Calculated properties

We ran DFT (PBEsol) on AlInN₄Y₂ (P3m1) (P3m1 site ordering, fraction of unlike pairs = 20%) and found that its crystallographic density D_x is 5.080 g cm⁻³, its average nearest-neighbor distance is 2.089 Å, its unit cell dimension a is 3.557 Å and its unit-cell parameter c is 22.41 Å.
When As₂Ba₂Cd (Cmc2₁) is calculated with HSE06@PBE, the calculated electronic band gap is 1.04 eV.
When a sheet of SnO2 (+1% uniaxial strain in its plane, at right angles to a shortest lattice vector) is calculated with rSCAN, the electron band mass is 0.35 m_0.
When MoN₄Nb₂Zr (Cm) (under biaxial strain of +3% in the (100) plane) is calculated with DFT (PBEsol), the electronic DOS in a window of about ±0.2 eV centered on the Fermi energy is 0.300 states/eV per atom.
We ran DFT (PBEsol) on LaBiFe2O6 (R32) (-0.8% biaxial strain in the (0001) plane) and found that its mean atomic volume is 11.1 Å³/atom.
When KYTi2O6 (Amm2) is calculated with DFT (PBE), the electron band mass is 1.77 m_0.
When a sheet of InGaSSe (+3% biaxial strain in its plane) is calculated with DFT-LDA (remark: doubtful), the CBM depth below vacuum is 5.02 eV.
When trigonal Se is calculated with DFT-LDA, the mean atomic volume is 23.1 Å³/atom. Measurements on it find a volume of 27.10 Å³/atom (diffraction).